Simulation summary

TiSi3C4 (space group P3m1) / LMBJ / computed minimum vertical band gap 1.807 eV
half-Heusler NbIrSn / DFT (r2SCAN) / computed minimum vertical band gap 1.369 eV
MgTe (space group R-3m) / B1WC / computed minimum vertical band gap 2.960 eV [observed: MgTe (F-43m): band gap 3.6 eV]
Ba2PI (space group P-3m1) / hybrid DFT (HSE06) / computed minimum vertical band gap 2.151 eV
Ga5Al3P8 (space group P3m1) / hybrid DFT (HSE06) / computed minimum vertical band gap 2.428 eV
ZnCdBr4 (space group P222_1) / DFT-PBEsol / computed minimum vertical band gap 2.839 eV
BaY2O4 (space group Cmcm) / hybrid DFT (HSE06) / computed minimum vertical band gap 4.456 eV
BaTa2O6 (space group P-31m), (0001) biaxial strain, ε = -0.8% / hybrid DFT (HSE06) / computed minimum vertical band gap 6.175 eV [observed: unstrained BaTa2O6 (tetragonal, P4/mbm): band gap 3.8 eV]
N2O (space group Pnma), at 4 GPa / DFT (r2SCAN) / computed minimum vertical band gap 6.256 eV
LuScAu2O6 (space group P2/m), +1.5% biaxial strain in the (100) plane / HISS / computed minimum vertical band gap 2.762 eV / energy difference ΔE with respect to the unstrained lattice 7.273 meV/atom / mean biaxial stress (tension positive) 5.767 GPa
NaAcSbH (space group P-6m2), under uniaxial strain of +2% in the [0001] direction / r2SCAN+SOC / computed minimum vertical band gap 1.218 eV
GaAl5SbAs5 (space group P3m1) / GW (G₀W₀@HSE06) / computed minimum vertical band gap 1.376 eV
GaGe2Sb (space group I-42d) / hybrid DFT (HSE06) (remark: doubtful) / computed minimum vertical band gap 0.258 eV
BaYAuTe3 (space group Cmcm) / HSEsol / computed minimum vertical band gap 1.427 eV
Cs3Ag3As2 (space group R-3m) / DFT-PBEsol / computed minimum vertical band gap 1.449 eV
Sn3Si7 (space group I-4m2) / mTASK (remark: doubtful: the gap is so narrow that the bands may be crossed or inverted) / computed minimum vertical band gap 0.075 eV
CdY2PbO6 (space group R3) / r2SCAN+rVV10 / computed minimum vertical band gap 1.987 eV
MgHg4SeTe4 (space group Imm2) / HISS / computed minimum vertical band gap 0.653 eV
Cs2MoO2S2 (space group C2/c) / B1WC / computed minimum vertical band gap 3.458 eV
ZnAlAsS (space group R3m), -3.6% biaxial strain in (0001), no Poisson relaxation / WC / computed minimum vertical band gap 1.478 eV
NaGaSe2O8 (space group C2/m), on the lattice of AgGaSe2O8 / HSE12s / computed minimum vertical band gap 5.809 eV
Ti2ZrNi4Sb4 (space group I-42m) / DFT (LDA) / computed minimum vertical band gap 1.083 eV
RbAlPH (space group P6_3mc), +3% biaxial strain in (0001), no Poisson relaxation / B3LYP+SOC / computed minimum vertical band gap 3.445 eV / energy difference ΔE with respect to the unstrained lattice 13.84 meV/atom / mean biaxial stress (tension positive) 3.075 GPa
Cu3VS3Se (space group R3m) / revPBE0 / computed minimum vertical band gap 3.005 eV
WO2Cl2 (space group Pmc2_1), (100) biaxial strain, ε = -1% / M08-SO / computed minimum vertical band gap 5.816 eV [observed: unstrained WO2Cl2 (Cc): band gap 2.8 eV (UV-vis diffuse reflectance)]
Sc2S2Te (space group P-3m1) / optB88-vdW / computed minimum vertical band gap 1.131 eV
K6O2Te (space group P-31m), fixed K6O2Se cell / mBJ / computed minimum vertical band gap 3.625 eV
In4AlN5 (space group Imm2), under uniaxial strain of +1.2% in the [010] direction / B1WC / computed minimum vertical band gap 0.973 eV
ScAl3N4 (space group Amm2), at 2 GPa / hybrid DFT (HSE06) / computed minimum vertical band gap 4.412 eV
TaMnCoAl (space group F-43m), at 3 GPa / DFT-PBEsol (remark: doubtful: the gap is so narrow that the bands may be crossed or inverted) / computed minimum vertical band gap 0.123 eV
Sc2GaAlN4 (space group I-4), (001) biaxial strain, ε = +0.8% / hybrid DFT (HSE06) / computed minimum vertical band gap 4.206 eV
GeSi3 (space group Pmma), under uniaxial strain of +2% in the [100] direction / DFT (r2SCAN) / computed minimum vertical band gap 0.540 eV